Calculated properties

Calculations on cubic perovskite BaTiO3 (+2.4% biaxial strain in the (001) plane, other dimensions held) with HSE06 yield a calculated band gap of 2.83 eV. When unstrained BaTiO3 (Pm-3m) is measured, the band gap is 3.41 eV (thermal gap from high-temperature equilibrium conductivity (above 600 C), conductivity minimum vs PO2). Calculations on Ni3Ag3Sn2 in P4mm with MACE-MPA-0 (machine-learned potential) yield a lowest optical phonon at the zone centre (negative if imaginary) of 55.26 cm⁻¹. With GW (G0W0@PBE), we obtain for epsilon-FeSi in P213 (remark: doubtful: the step to a band edge, which was taken from another method's bands, may not hold here) a calculated smallest direct gap of 0.236 eV. Measurements on it find a smallest direct gap of 0.07 eV (cubic FeSi (B20), single crystal, 7 K, spectroscopic ellipsometry). Calculations on Ni in Fm-3m with rSCAN yield a magnetic moment of 0.68 μB per atom. Experimentally, Ni (Fm-3m) has a saturation moment per atom of 0.606 μB (fcc, 0 K). With r²SCAN, we obtain for TiTaCo6 in P4/mmm (+3.38% shear strain between [110] and [001]) a density of states within about 0.2 eV of the Fermi level of 0.805 states/eV per atom, an energy relative to the unstrained cell of 7.419 meV/atom and a shear stress of 6.157 GPa. Calculations on GeFe2O4 in Fd-3m (at 12 GPa) with r²SCAN yield a volume of 9.9 Å³ per atom. When GeFe2O4 (Fd-3m) at ambient pressure is measured, the volume is 10.63 Å³/atom (diffraction). With MACE-MPA-0 (machine-learned potential), we obtain for Sc4Fe2InAl in Pmmm (+2.4% biaxial strain in the (010) plane) a volume of 18.7 Å³ per atom. Calculations on Fe14CoNi in Cmmm with PBE yield a magnetic moment of 2.27 μB per atom. Calculations on CaSrO4 in I422 with PBEsol+D3 yield a hole mass (harmonic mean over directions) of 1.121 m_e. With r²SCAN, we obtain for Co2WMoO8 in C2/m a largest spin moment on one atom of 2.710 μB. With PBE, we obtain for Y2CoAl8 in P4/mmm a lowest optical phonon at the zone centre (negative if imaginary) of 108.7 cm⁻¹. Calculations on GaAlSb2 in P3m1 with PBEsol yield a lattice constant a of 4.340 Å, a lattice constant c of 21.23 Å, a density of 4.896 g/cm³ and a mean distance to the nearest neighbour of 2.652 Å. Calculations on CoPt2Ni in Pmmm with PBEsol yield a longest distance from Ni to its first shell of neighbours of 2.669 Å. With PBE, we obtain for Ga2AlInO6 in Cm a volume of 11.6 Å³ per atom. Calculations on Cu3AsSe2S2 in Cmm2 with PBE (remark: without LO-TO splitting) yield a highest zone-center phonon of 315 cm⁻¹. With PBE, we obtain for CTiO4 in I41/amd a bulk modulus of 185 GPa. With r²SCAN, we obtain for cubic MgPb2TeO6 (+1.5% biaxial strain in the (001) plane) a lowest optical phonon at the zone centre (negative if imaginary) of -114.0 cm⁻¹. With HSE06@PBE, we obtain for stannite Ag2ZnSnS4 (-1.5% biaxial strain in the (110) plane) a calculated band gap of 1.18 eV. With PET-MAD-S 1.6 (machine-learned potential), we obtain for Ta3VO10 in Pm a volume of 13.4 Å³ per atom. With PBE, we obtain for Al2ZnO4 in R3m a formation energy of -2.48 eV per atom. As measured, Al2ZnO4 (cubic, Fd-3m) has a formation enthalpy of -2067 kJ/mol. Calculations on InGaAlP3 in P3m1 (+2% biaxial strain in the (0001) plane, other dimensions held) with PBEsol yield a lowest optical phonon at the zone centre (negative if imaginary) of 58.45 cm⁻¹. With PBE+U, we obtain for Na4CrAuO5 in Cmcm a magnetic moment of 0.27 μB per atom. With PBE, we obtain for fcc Ir in Fm-3m a bulk modulus of 350 GPa. As measured, Ir (Fm-3m) has a bulk modulus of 357 GPa. With r²SCAN, we obtain for KBiZr2O6 in Pmm2 (remark: doubtful) a hole mass (harmonic mean over directions) of 1.841 m_e.